Benchmark for Zn3(PO4)2 (C2/c)

Volume: calculated: r²SCAN+rVV10 11.64 Å³/atom; PET-OMat-S (machine-learned potential) 13.73 Å³/atom; MACE-MPA-0 (machine-learned potential) 13.81 Å³/atom; GGA-PBE 13.73 Å³/atom; HSE 14.25 Å³/atom | experiment: 12.80 Å³/atom (diffraction)
Density: calculated: GGA-PBE 3.586 g/cm³; r²SCAN+rVV10 4.24 g/cm³; HSE 3.46 g/cm³ | experiment: 3.83 g/cm³ (monoclinic)